Computed values

With PBE+rVV10L, we obtain for tantalum monophosphide (Fm-3m) a calculated electronic band gap of 0.00 eV. In experiments on TaP (I41md), the band gap is 0 eV (metallic, no gap). Calculations on $\mathrm{Vac_{N}}^{0}$ (site 5 of 8) in Ga$_3$V$_3$N$_8$ (Pm) (28-atom host supercell) with revPBE yield a total magnetic moment per cell of 1 μB and a highest spin moment of any atom of 0.420 μB. With MACE-MPA-0 (machine-learned potential), we obtain for As substituting for Sn in SnSi9 (R3m) (1 in 4) a ΔE$_{sub}$ of -0.50 eV. Calculations on hexagonal Pd$_2$Ge (P-62m) with DFT-PBE (remark: doubtful: it includes the strain energy of another functional's geometry) yield a formation energy per atom of -0.51 eV atom⁻¹. With revPBE, we obtain for a freestanding sheet of Ge$_3$H an EA of 3.67 eV. Calculations on the fcc elemental silver(111) surface (21.5-Å-thick slab) with DFT (LDA) yield a density of electronic states g(E) within roughly 0.2 eV on either side of the Fermi level of 0.293 states/eV per atom. With DFT-PBEsol, we obtain for a (111)-oriented film of CeSn$_3$ (around 8 angstroms thick, outermost cerium swapped out for yttrium) a total magnetic moment per atom of 0.08 Bohr magnetons per atom. Calculations on zinc blende gallium(III) nitride (F-43m) with DFT-PBEsol yield a cell length a of 4.496 Å, a density of 6.117 g/cm3, an average nearest-neighbor distance of 1.947 Å and a min. internuclear distance of 1.947 Å. Measurements on it find a = 4.52 Å (β) and a density of 6.095 g/cm³ (zincblende). With hybrid DFT (HSE06), we obtain for the (10-10) surface of PbSnS2 (R-3m) (7.3 Å film) a VBM depth below vacuum of 5.40 eV. With DFT (r2SCAN), we obtain for a neutral W-on-V antisite in VW2N3 (P-6m2) (24-atom cell, from the pure elements) (remark: doubtful: it includes the strain energy of another functional's geometry) a defect formation enthalpy ΔH$_f$ of 2.57 eV. Calculations on $\mathrm{Sn_{Ga}}$ in InGaNSb (P3m1) (dopant: Sn, 25%) with DFT-PBEsol yield a density of electronic states g(E) within roughly 0.4 eV on either side of the Fermi level of 0.257 states/eV per atom. With DFT-PBEsol, we obtain for $\mathrm{Zr_{Hf}}$ (10-fold site) in a sheet of ordered HfTe$_{1.5}$S$_{1.5}$ (+1% in-plane biaxial strain, 8.33% Zr doping) a geometric thickness (center to center of the outermost atoms) of 6.402 Å, an average distance from the dopant site to its 2 nearest neighbors of 2.609 Å and an areal strain based on area per atom of 0.000 %. With WC, we obtain for the diamond cubic elemental silicon(111) surface (slab thickness 18.8 Å, H-passivated) an EA of 3.95 eV. Calculations on PbCd$_2$SeTe$_2$ (Cm) with PET-MAD-S 1.6 (machine-learned potential) yield a B$_0$ of 31 GPa. With PET-OMAD-S (machine-learned potential), we obtain for ordered InSe$_{0.25}$S$_{0.75}$ (Pm) (remark: doubtful: it relaxed to a cell whose proportions differ from the given one's by over 8%) a V/N of 23.8 Å³ per atom. With DFT (r2SCAN), we obtain for SnPbSi$_4$C$_2$Ge$_4$ (Cm) (remark: doubtful: the cell and its end members may not have kept one structure) an excess enthalpy over a mechanical mixture of Cm SnSi$_2$CGe$_2$ and Cm PbSi$_2$CGe$_2$ of 20.15 meV/atom. Calculations on RuCoNi (P21/m) with DFT-PBE yield a total magnetic moment per atom of 0.48 Bohr magnetons per atom. Calculations on the WMo$_2$C$_3$(010) surface (Cm) (5.8-Å-thick slab) with DFT (r2SCAN) yield a γ$_{surf}$ of 3.66 J m⁻². Calculations on AuPt (P4/mmm) with AM05 yield a calculated electronic band gap of 0.00 eV. Experimentally, Au0.5Pt0.5 (alloy) has a band gap of 0 eV (metallic, no gap). Calculations on the Ga$_2$AlAsSb$_2$(11-20) surface (P3m1) (8.6-Å-thick slab) with HSEsol yield an EA of 3.86 eV. With DFT (r2SCAN), we obtain for Al$_3$P$_2$As (Imm2) (remark: doubtful) an electron effective mass of 0.32 m_e. Calculations on the Fe$_3$Co(100) surface (Pmma) (5.9-Å-thick slab) with DFT (LDA) yield a total magnetic moment per atom of 2.40 Bohr magnetons per atom. Calculations on the (010) surface of Bi2Se3 (Pnma) (8.2 Å film) with HSE06@PBE yield a calculated minimum vertical band gap of 1.856 eV. Experiment gives bulk Bi2Se3 (rhombohedral alpha, R-3m) a band gap of 0.35 eV. With rSCAN, we obtain for the (100) surface of Al3As2Sb (I-4m2) (4.2 Å film) a VBM depth below vacuum of 5.40 eV.